1. scheelite-type barium tungstate in No. 88, at 4.5 GPa: WC volume 16 Å3/atom
2. BaSrZnO2Br2 in No. 8: MACE-MPA-0 (machine-learned potential) volume 24 Å3/atom
3. In3NAs2 in No. 156: LDA (remark: without LO-TO splitting) highest Γ-point phonon frequency 497 cm-1
4. C54 titanium disilicide, (010) plane strained biaxially by +2%: r2SCAN mean density of states in a window of roughly ±0.2 eV centred on EF 0.360 states/eV per atom, directionally averaged bare plasma frequency 5.192 eV, orientation-averaged ρλ product 12.40 10⁻¹⁶ Ω m², E(ε) − E(0) 15.67 meV atom⁻¹, average in-plane stress (tensile positive) 8.436 GPa; vs observed: unstrained TiSi2 (Fddd): plasma energy = 4.2 eV (Drude fit to optical constants)
5. MoPt2-type VPt2 in Immm, +2% biaxial strain in the (001) plane, other dimensions held: r2SCAN (remark: without LO-TO splitting) highest Γ-point phonon frequency 200 cm-1
6. Mg3Sb2O8 in No. 166: HSE06+BSE binding energy E_bind of the lowest momentum-direct exciton 0.694 eV
7. ordered In0.5Al0.5P0.5Sb0.5 in No. 160, using the InGaPSb cell parameters: PBEsol (remark: without LO-TO splitting) highest Γ-point phonon frequency 421 cm-1
8. MgAg2SnS4 in No. 121: r2SCAN volumetric mass density 4.231 g/cc, avg. NN distance rNN 2.458 Å, lattice constant a 5.656 Å, unit-cell edge length c 11.95 Å, average distance from the Sn site to its 4 nearest neighbors 2.419 Å
9. CaRu2S5O in Cm: LDA calculated band gap Eg 0.0 eV
10. Zn3Al in No. 139: MS2 mean density of states in a window of roughly ±0.2 eV centred on EF 0.301 states/eV per atom, ⟨vF⟩ 14.18 10⁵ m/s
11. η-Ti3N2 in R-3m: PBEsol mean density of states in a window of roughly ±0.2 eV centred on EF 0.692 states/eV per atom, isotropic shear modulus μ (Hill approximation) 50.69 GPa, Young's modulus E in the Hill approximation 140.8 GPa, single-crystal elastic constant C11 409.4 GPa, single-crystal elastic constant C12 105.7 GPa, single-crystal elastic constant C13 102.5 GPa
12. vanadium aluminum carbide MAX phase, (11-20) plane strained biaxially by -1.5%: HISS calculated band gap Eg 0.0 eV; vs observed: unstrained V2AlC (MAX phase, P63/mmc): band gap = 0 eV (a metal, no gap)
13. TaMoAu in No. 65: HSE06 volume 17 Å3/atom
14. zinc hexafluorozirconate in No. 148, -0.8% axial strain in the [0001] direction: PBEsol calculated band gap Eg 6.3 eV
15. ordered AlP0.6Sb0.4 in No. 160, (10-10) plane strained biaxially by -4.5%: r2SCAN lattice constant a 4.119 Å, unit-cell edge length c 47.80 Å, volumetric mass density 3.484 g/cc, avg. NN distance rNN 2.389 Å, shortest P nearest-neighbour distance 2.308 Å, d_max from P to its first coordination shell 2.452 Å
16. Ga2S3 in Pbcn: LDA volume 17 Å3/atom; vs observed: Ga2S3 (Cc): volume = 21.34 Å³/atom (294 K, diffraction)
17. YAuSO in No. 8: r2SCAN average high-frequency dielectric constant 5.682, n∞ (orientational average) 2.384
18. ordered LiAlSe0.5Te1.5 in No. 5: CAM-B3LYP isotropic shear modulus μ (Hill approximation) 18.78 GPa, Young's modulus E in the Hill approximation 47.42 GPa, Γ-point frequency of the computational cell's topmost phonon branch 362.8 cm-1, Poisson's ratio (Voigt–Reuss–Hill average) 0.262, longitudinal sound speed in the polycrystalline material 3.871 km s⁻¹, transverse acoustic velocity vT in polycrystalline form 2.197 km s⁻¹
19. NaAsTe2 in No. 166: PBEsol volume 28 Å3/atom
20. W2AuPd3 in No. 25, +1.6% axial strain in the [001] direction: LDA mean density of states in a window of roughly ±0.2 eV centred on EF 0.540 states/eV per atom
21. Ag4CaAs2 in No. 166, using the Ag4CaSb2 cell parameters: HSE06 mean density of states in a window of roughly ±0.2 eV centred on EF 0.028 states/eV per atom
22. SrAl2C2 in No. 164: r²SCAN+SOC hole eff. mass (directional harmonic avg.) 0.459 m_0
23. ordered YOI0.25Br0.75 in No. 8: r²SCAN+D3(BJ) hole eff. mass (directional harmonic avg.) 0.768 m_0, Γ-point frequency of the computational cell's topmost phonon branch 522.2 cm-1, mixing energy relative to YOBr and YOI in the R-3m structure 0.253 meV atom⁻¹
24. KLiTe in No. 194: PBEsol single-crystal elastic constant C13 11.35 GPa, single-crystal elastic constant C33 21.58 GPa, single-crystal elastic constant C44 13.99 GPa, Poisson's ratio (Voigt–Reuss–Hill average) 0.211, longitudinal sound speed in the polycrystalline material 3.474 km s⁻¹, transverse acoustic velocity vT in polycrystalline form 2.103 km s⁻¹